Formula & Space group & Case & Functional & Remark & Result & expt. \\
\hline
monoclinic Na2YScSe4 & #10 & neutral Y_Na center (site 1 of 2), simulation box of 32 atoms & DFT-r2SCAN & - & theoretical largest spacing between adjacent energy levels near the Fermi level 1.766 eV; theoretical electronic gap between occupied and empty levels 0.000 eV & - \\
tetragonal AgCu2BiF8 & #97 & - & r2SCAN+D3(BJ) & - & theoretical largest spacing between adjacent energy levels near the Fermi level 2.168 eV; theoretical electronic gap between occupied and empty levels 1.236 eV & - \\
tetragonal Cs2PdH4 & #136 & - & DFT-HSE06 & - & theoretical largest spacing between adjacent energy levels near the Fermi level 4.173 eV; theoretical electronic gap between occupied and empty levels 4.173 eV & - \\
InGa6As6Sb & Cm & neutral As-on-Ga antisite (site 6 of 6), 42-atom cell & DFT-HSE06 & - & theoretical largest spacing between adjacent energy levels near the Fermi level 0.373 eV; theoretical electronic gap between occupied and empty levels 0.373 eV & - \\
monoclinic LiHSe (lithium hydrogen selenide) & #9 & neutral V_H center, simulation box of 72 atoms & DFT-HSE06 & - & theoretical largest spacing between adjacent energy levels near the Fermi level 2.634 eV; theoretical electronic gap between occupied and empty levels 1.185 eV; net μ_spin per cell 1 μ_B; largest local spin magnetic moment μ_spin 0.569 μ_B & - \\
β-yttrium pyrosilicate & - & Rh_Y center, 1/6 substitution & DFT-r2SCAN & - & theoretical largest spacing between adjacent energy levels near the Fermi level 2.454 eV; theoretical electronic gap between occupied and empty levels 2.454 eV & - \\
monoclinic HfGe3Si2N8 & #12 & C_N center (next to 1 Ge, 1 Hf and 2 Si), 1/16 substitution & N12-SX & - & theoretical largest spacing between adjacent energy levels near the Fermi level 1.336 eV; theoretical electronic gap between occupied and empty levels 1.336 eV; net μ_spin per cell 1 μ_B; largest local spin magnetic moment μ_spin 0.388 μ_B & - \\
monoclinic InAlSe2 & #9 & As_Se center (site 2 of 2), 1/16 substitution & DFT-HSE06 & - & theoretical largest spacing between adjacent energy levels near the Fermi level 0.628 eV & - \\
monoclinic Na3BS3 (sodium orthothioborate) & #15 & - & DFT-r2SCAN & - & theoretical largest spacing between adjacent energy levels near the Fermi level 2.964 eV; theoretical electronic gap between occupied and empty levels 2.964 eV & - \\
orthorhombic YSeF (yttrium fluoroselenide) & #62 & neutral V_Y center, simulation box of 24 atoms & DFT-PBEsol & doubtful: the cell, or its vacuum, may be too small for this result & theoretical largest spacing between adjacent energy levels near the Fermi level 0.915 eV; theoretical electronic gap between occupied and empty levels 0.000 eV & - \\
monoclinic In3PAs2 & #6 & S_P center (site 1 of 2), 1/4 substitution & DFT-HSE06 & - & theoretical largest spacing between adjacent energy levels near the Fermi level 0.351 eV; theoretical electronic gap between occupied and empty levels 0.000 eV & undoped In3PAs2 (alloy, F-43m): band gap 0.7 eV (0 K, transmission edge and photoluminescence) \\
rhombohedral InGaZnO4 (IGZO) & #160 & - & DFT-HSE06 & - & theoretical largest spacing between adjacent energy levels near the Fermi level 2.970 eV; theoretical electronic gap between occupied and empty levels 2.970 eV & InGaZnO4 (R-3m): band gap 3.27 eV (powder, optical gap) \\
orthorhombic SrCaMnSe3 & #63 & - & HISS & not the ground state & theoretical largest spacing between adjacent energy levels near the Fermi level 3.010 eV; theoretical electronic gap between occupied and empty levels 3.010 eV; largest local spin magnetic moment μ_spin 4.484 μ_B & - \\
In4AlP2As3 & P1 & - & DFT-r2SCAN & - & theoretical largest spacing between adjacent energy levels near the Fermi level 0.811 eV; theoretical electronic gap between occupied and empty levels 0.811 eV & - \\
Na2ZrGe2O7 & P-1 & N substituting for O (site 4 of 7), 1 in 14 & evGW0@r2SCAN & - & theoretical largest spacing between adjacent energy levels near the Fermi level 3.810 eV; theoretical electronic gap between occupied and empty levels 3.810 eV & - \\
Fe3Nb3SO11 & P1 & far pair & DFT-HSE06 & not the ground state & theoretical largest spacing between adjacent energy levels near the Fermi level 1.687 eV; theoretical electronic gap between occupied and empty levels 1.687 eV; largest local spin magnetic moment μ_spin 4.141 μ_B & - \\